Calculated properties

Ga4ScY3 in Im-3m; PET-OMAD-S (machine-learned potential) (remark: without LO-TO splitting); maximum zone-center phonon frequency (no LO-TO splitting) 227 1/cm
tetragonal caesium superoxide; DFT (PBEsol) (remark: without LO-TO splitting); maximum zone-center phonon frequency (no LO-TO splitting) 1189 1/cm [experiment: highest zone-centre phonon = 1134 cm⁻¹ (powder, 295 K, Raman)]
Zn3Mn3Se2Te4 in P3m1; SevenNet-0 (machine-learned potential) (remark: without LO-TO splitting); maximum zone-center phonon frequency (no LO-TO splitting) 226 1/cm
Mn2Mo in C2/m; SevenNet-l3i5 (machine-learned potential) (remark: without LO-TO splitting); maximum zone-center phonon frequency (no LO-TO splitting) 271 1/cm
BiBr6CdCs in P312; WC (remark: doubtful: it relaxed to a cell whose proportions differ from the given one's by over 8%; without LO-TO splitting); maximum zone-center phonon frequency (no LO-TO splitting) 173 1/cm
WSbS5 in C2/c; DFT (PBEsol) (remark: without LO-TO splitting); maximum zone-center phonon frequency (no LO-TO splitting) 431 1/cm
AuCd2In2Ir in P4/mmm; DFT (PBEsol) (remark: without LO-TO splitting); maximum zone-center phonon frequency (no LO-TO splitting) 176 1/cm
Ba2HgNRu in P4/mmm; hybrid DFT (HSE06) (remark: without LO-TO splitting); maximum zone-center phonon frequency (no LO-TO splitting) 622 1/cm
Bi4P2Se3 in P-3m1; MACE-MPA-0+D3(BJ) (machine-learned potential) (remark: without LO-TO splitting); maximum zone-center phonon frequency (no LO-TO splitting) 232 1/cm
LaCuF6 in R-3m; SevenNet-l3i5+D3(BJ) (machine-learned potential) (remark: without LO-TO splitting); maximum zone-center phonon frequency (no LO-TO splitting) 522 1/cm
Co3RuSi8 in Cmmm; PET-OMat-S (machine-learned potential) (remark: without LO-TO splitting); maximum zone-center phonon frequency (no LO-TO splitting) 346 1/cm
O12Sc6Ta in R-3; MACE-MPA-0 (machine-learned potential) (remark: without LO-TO splitting); maximum zone-center phonon frequency (no LO-TO splitting) 736 1/cm
GdPdSn in P-62m; hybrid DFT (HSE06) (remark: without LO-TO splitting); maximum zone-center phonon frequency (no LO-TO splitting) 183 1/cm
BrPbSbSr in R3m; rev-vdW-DF2 (remark: without LO-TO splitting); maximum zone-center phonon frequency (no LO-TO splitting) 136 1/cm
La2STeH2 in P-3m1; DFT (PBEsol) (remark: without LO-TO splitting); maximum zone-center phonon frequency (no LO-TO splitting) 991 1/cm
Ta2Co3Cu in R-3m; DFT (PBEsol) (remark: without LO-TO splitting); maximum zone-center phonon frequency (no LO-TO splitting) 397 1/cm